[HSE06 hybrid DFT] zinc-blende CdSe, -1.6% [111] uniaxial strain: theoretical band gap = 1.46 eV; vs expt.: unstrained CdSe (zincblende, F-43m): band gap 1.67 eV
[HSEsol] rhombohedral Y₃InO₆ (yttrium indium oxide) [#146]: theoretical band gap = 5.30 eV; vs expt.: Y1.5In0.5O3 (alloy, Ia-3): band gap 4.7 eV (film, UV-vis transmission)
[TASK] PbZrO3 [P21/m], at 8 GPa: theoretical band gap = 3.94 eV
[TASK] Pb3STeSe [C2/m]: theoretical band gap = 1.44 eV